| compound | symmetry | case | functional | remark | computed bandgap [eV] | expt. |
|---|---|---|---|---|---|---|
| (11-20) VAlC$_2$ surface | R3m, #160 | 6.5 Å thick layer | DFT-LDA | - | 0.53 | - |
| open-framework Si (Si24) | Cmcm | (001) surface, 6.4 Å film, hydrogen-capped | PBE+D2 | - | 0.73 | bulk Si (open-framework Si24, Cmcm): band gap = 1.3 eV (quasidirect) |
| Y3In3AlGaN8 | Cm, No. 8 | - | DFT (PBEsol) | - | 1.18 | - |
| SnHfSi$_2$O$_8$ | I-4m2, #119 | - | HSEsol | - | 4.21 | - |
| ordered Zr$_{0.5}$Hf$_{0.5}$Se$_2$ | I-4m2, #119 | - | HSE06 hybrid DFT | doubtful: the step to a band edge, which was taken from another method's bands, may not hold here | 0.48 | - |
| AgPS$_3$ | C2/m, #12 | - | RPBE | - | 1.25 | - |
| β-TaNO | P21/c | - | PBE0@PBE | - | 3.96 | band gap = 2.4 eV |
| Sn$_2$GeSiO$_8$ | I-4, #82 | - | mBJ | - | 3.37 | - |
| BN | Fmm2, #42 | two-dimensional crystal, N = 4 layers | HSE06@PBE | - | 4.99 | BN (hexagonal, P63/mmc): band gap = 5.9 eV (monolayer, 298 K, approximate value) |
| ordered InTe$_{0.5}$Se$_{0.5}$ | P6$_3$mc, #186 | two-dimensional crystal, number of layers: 1 | HSE06@PBE | - | 1.79 | - |
| rock-salt ScN | - | - | PBE0 | - | 1.63 | band gap = 1.2 eV (rock salt, ARPES) |
| GaSe | - | two-dimensional crystal | DFT (PBE) | - | 1.81 | - |
| (1 1 0) ordered Ti$_{0.5}$Zr$_{0.5}$N surface | P4/mmm, #123 | 11.0 Å thick layer | optB86b-vdW | - | 0.00 | - |
| SnGe$_3$N$_2$Br$_2$ | - | two-dimensional crystal | DFT (PBE) | - | 0.85 | - |
| ordered W$_{0.5}$Mo$_{0.5}$S$_2$ | Pmma, #51 | two-dimensional crystal, number of layers: 1 | HSE06@PBE | - | 2.35 | W0.5Mo0.5S2 (alloy, P63/mmc): optical gap = 1.87 eV (1 layer, reflectance contrast at room temperature) |
| (0 0 1) FeB-type HfSi surface | Pnma, #62 | 7.8 Å thick layer | WC | - | 0.00 | - |
| (1 1 0) ordered Ge$_{0.5}$Si$_{0.5}$O$_2$ surface | C222$_1$, #20 | 15.2 Å thick layer | DFT-LDA | - | 4.40 | - |
| (0 1 0) CSi$_2$N$_4$ surface | P2$_1$/m, #11 | 6.9 Å thick layer | DFT (PBE) | - | 0.91 | - |
| PtNiSi2 | Pmc21 | (010) surface, 5.7 Å film | DFT-LDA | - | 0.00 | - |
| (11-20) beta-NaS surface | - | 11.1 Å thick layer | HSE06 hybrid DFT | - | 2.37 | - |
| zinc-blende SiGe | F-43m | (110) surface, 11.9 Å film, hydrogen-capped | HSE06 hybrid DFT | - | 1.65 | Si0.5Ge0.5 (alloy, amorphous): optical gap = 1.45 eV (film, hydrogenated a-Si,Ge:H, about 50 at.% Ge, glow discharge, Tauc plot) |
| ZnMgSSe | P3m1, #156 | - | HSE06@PBE | - | 2.59 | - |
| SnPbS$_2$ | Amm2, #38 | - | HSE06@PBE | - | 1.07 | SnPbS2 (Pnma): optical gap = 1.05 eV |
| Na$_3$ClI$_2$ | P-3m1, #164 | - | HSE06 hybrid DFT | - | 4.34 | - |
| (11-20) B$_2$AlP$_2$As surface | P3m1, #156 | 5.2 Å thick layer | HSE06 hybrid DFT | doubtful: the step to a band edge, which was taken from another method's bands, may not hold here | 0.00 | - |
| Sc$_2$InN$_3$ | Immm, #71 | - | DFT-LDA | - | 1.02 | - |
| (11-20) Al$_3$In$_2$AsSb$_4$ surface | R3m, #160 | 8.9 Å thick layer | DFT (PBE) | - | 0.87 | - |
| wurtzite InAs | P63mc | (10-10) surface, 3.7 Å film | r2SCAN meta-GGA | - | 1.71 | InAs (wurtzite, P63mc): band gap = 0.48 eV (nanostructure, 10 K, polarized photocurrent spectroscopy) |
| Cd$_6$TeS$_3$Se$_2$ | Cm, #8 | - | r2SCAN meta-GGA | - | 0.95 | - |
| ordered Cd$_{0.5}$Zn$_{0.5}$Br$_2$ | C2/m, #12 | two-dimensional crystal, number of layers: 1 | HSE06@PBE | - | 4.46 | - |
| (11-20) NiPdCo surface | P3m1, #156 | 6.5 Å thick layer | RPBE | - | 0.00 | - |
| NbTaLiNaS$_6$ | R3, #146 | - | DFT (PBE) | - | 0.91 | - |